Computed values

We ran r2SCAN on V₄MoS₈ (Cm) and found that its formation energy from the elements is -1.11 eV per atom.

When YBO₃ (Pm3̄m) is calculated with r2SCAN, the volume is 8.3 A^3/atom. Experiment gives YBO3 (Cmcm) a volume of 10.89 Å³/atom (diffraction).

We ran r2SCAN on MnPdPt₂ (P4/mmm) and found that its magnetic moment is 1.19 Bohr magnetons per atom.

We ran HSE06 on Ga2RuO6 (Pbcn) and found that its calculated bandgap is 0.98 eV.

When LiFeSiO₄ (C222₁) is calculated with r2SCAN, the magnetic moment is 0.00 Bohr magnetons per atom.

We ran r2SCAN on Co4Rh5Pt (C2221) and found that its K0 is 242 GPa.

When Zn₃Fe₂SiS₈ (P2₁) is calculated with r2SCAN, the shear elastic modulus is 24 GPa and the Young's modulus is 61 GPa.

We ran r²SCAN+U on CuCdFeSnO₅ (Pmn2₁) and found that its magnetic moment is 0.00 Bohr magnetons per atom.

When GeSb₂Se₇ (P2₁/c) is calculated with r²SCAN+rVV10, the volume is 28.7 A^3/atom.

When Ru3P4 (C2/m) is calculated with r²SCAN+rVV10, the volume is 13.9 A^3/atom.

We ran r²SCAN+rVV10 on FeHfZrS5 (P21/m) and found that its volume is 20.5 A^3/atom.

When Ca2PbTe3 (Immm) (light: 638, lifetime: 1, gap: G0W0, bands: semilocal) is calculated with G0W0 from r²SCAN, with r²SCAN's spin-orbit correction, the calculated bandgap of the PV cell absorber is 2.07 eV.

When CsAgF₃ (I4/mcm) is calculated with HSE06, the calculated minimum direct band gap is 1.99 eV.

We ran r²SCAN+U on RuV₂O₆ (Pbcn) and found that its largest site-resolved magnetic moment is 1.06 μB, its μ0M is 0.00 T, its magnitude of the spin polarization at the Fermi level is 100 % and its E(lowest non-FM order) − E(FM) is -39 meV per magnetic atom.

When the (101̄4) surface plane of SrCu₄As₂ (R3̄m) is calculated with r2SCAN, the surface energy per unit area is 0.74 J m-2.

When HfC₂O₆ (I4̄2d) is calculated with the learned potential PET-MAD, at its own relaxed structure and not DFT's, the MLIP-relaxed volume is 13.47 A^3/atom, the formation energy from a machine learning potential at its own optimized geometries is -2.086 eV per atom and the ML-potential decomposition energy (negative if stable, all structures relaxed with the same potential) is 96 meV atom⁻¹.